DFT results

| crystal | symmetry | case | experiment | method | remark | highest optical phonon frequency at Γ [cm-1] |
|---|---|---|---|---|---|---|
| In2BPAs2 | I-4m2 | - | - | PBE | without LO-TO splitting | 536 |
| TiTaNb2N4 | P3m1 | - | - | PET-MAD-S 1.6 (machine-learned potential) | without LO-TO splitting | 714 |
| PbMg2SSe2 | P-3m1 | - | - | PBE | without LO-TO splitting | 298 |
| HfO2 | Pa-3 | - | HfO2 (P21/c): highest zone-centre phonon 773 cm⁻¹ (Raman scattering) | PBE | without LO-TO splitting | 672 |
| NbRu2Al | P4/mmm | [110], [001] shear strain component = +6.75% | - | revPBE | without LO-TO splitting | 368 |
| BiTeI | - | atomically thin sheet, -0.75% in-plane biaxial strain | - | LDA | without LO-TO splitting | 166 |
| HfGeO4 | Cmmm | using the TiGeO4 cell parameters | - | PBE | without LO-TO splitting | 888 |
| CoPd2Ni3 | C2 | - | - | MACE-MPA-0 (machine-learned potential) | without LO-TO splitting | 250 |
| L12 Pd3Au | - | - | - | MACE-MPA-0 (machine-learned potential) | without LO-TO splitting | 183 |
| rock-salt ScN | Fm-3m | [001], [110] shear strain component = +0.75% | ScN (Fm-3m): highest zone-centre phonon 340.7 cm⁻¹ (film, spectroscopic ellipsometry) | PBE | without LO-TO splitting | 285 |
| NiCuSn2 | P-6m2 | - | - | PET-OMat-S (machine-learned potential) | without LO-TO splitting | 241 |
| ZrGeSiO6 | P2 | - | - | MACE-MPA-0 (machine-learned potential) | without LO-TO splitting | 979 |
| MoSe2 | - | atomically thin sheet, +2% in-plane biaxial strain | - | r2SCAN | without LO-TO splitting | 349 |
| Se | P3121 | +1.5% biaxial strain in the (0001) plane | unstrained Se (trigonal, P3121): highest zone-centre phonon 237 cm⁻¹ (A1 Raman) | PBE+D3(BJ) | without LO-TO splitting | 206 |
| ordered Si0.5Ge0.5 | P3m1 | - | Si0.5Ge0.5 (diamond-type random alloy, Fd-3m): highest zone-centre phonon 490 cm⁻¹ (film, 300 K, Raman scattering) | GFN1-xTB (tight binding) | without LO-TO splitting | 386 |
| CuPt-ordered InP0.5As0.5 | R3m | uniaxial strain ∥ [0001]: +0.5% | - | PBEsol | without LO-TO splitting | 299 |